Simulation summary

| Crystal | Space group | lab value | Functional | Volume [Å3/atom] |
|---|---|---|---|---|
| Ta8Os | I4/mmm | - | r2SCAN+rVV10 | 17.3 |
| Li5BiS4 | Immm, no. 71 | - | HSE06 hybrid DFT | 18.9 |
| Ga | C2/c, no. 15 | volume = 18.54 Å³/atom (248 K, diffraction) | r2SCAN meta-GGA | 18.1 |
| Ca3YSe4 | Cmmm, no. 65 | - | r2SCAN+rVV10 | 25.0 |
| TiMnSb | P4/nmm, no. 129 | - | r2SCAN meta-GGA | 18.5 |
| TlBa2TaO6 | Fm-3m, no. 225 | - | r2SCAN meta-GGA | 15.0 |
| AgZnInTe3 | Cm, no. 8 | - | r2SCAN+rVV10 | 31.6 |
| half-Heusler MnCoSb | F-43m | - | r2SCAN meta-GGA | 16.6 |
| CdCo2O4 | Fd-3m | - | r2SCAN meta-GGA | 10.4 |
| Rh5Cu | P4/mmm, no. 123 | - | vdW-DF-cx | 13.3 |
| stannite Cu2MgSnSe4 | - | - | HSE06 hybrid DFT | 24.3 |
| Ti2TcIn | P4/mmm, no. 123 | - | r2SCAN meta-GGA | 16.8 |
| CuHgSe2 | P21/c, no. 14 | - | r2SCAN meta-GGA | 22.3 |
| V5S8 | C2/m, no. 12 | - | r2SCAN meta-GGA | 17.4 |
| Sc4HfN5 | R-3m, no. 166 | - | r2SCAN meta-GGA | 11.4 |
| Co4Be3B | P4/mmm | - | DFT (PBEsol) | 8.1 |